Formula, Space group, Theory, Volume [Å³ per atom], lab value
KNb3O8, Cmcm, HSE06, 15.2, volume 14.91 Å³/atom (diffraction)
baghdadite (Ca3O9Si2Zr), -, BLYP, 13.7, volume 13.05 Å³/atom (diffraction)
matlockite-type SrClF, P4/nmm, MS2, 19.7, volume 19.74 Å³/atom (diffraction)
potassium gadolinium fluoride K3GdF6, P21/c, PBEsol, 18.8, -
KP3Si2, C2/c, MS2, 22.5, "volume 22.44 Å³/atom (296 K, diffraction)"
europium magnesium antimonide EuMg2Sb2, P-3m1, HSEsol, 29.0, volume 29.49 Å³/atom (diffraction)
chromium fluoride CrF2, P21/c, SCAN, 12.9, volume 12.96 Å³/atom (diffraction)
CaTaO2N, Pmc21, HSE06, 12.3, -
NaClO3, P213, PBEsol, 14.2, volume 14.24 Å³/atom (diffraction)
indium telluride In2Te3, Imm2, revPBE, 40.9, In2Te3 (F-43m): volume 35.18 Å³/atom (diffraction)
calcium platinum oxide CaPtO3, Cmcm, PBE+D3, 11.5, volume 11.40 Å³/atom (diffraction)
inverse Heusler CoFe2Si, -, BLYP, 11.5, -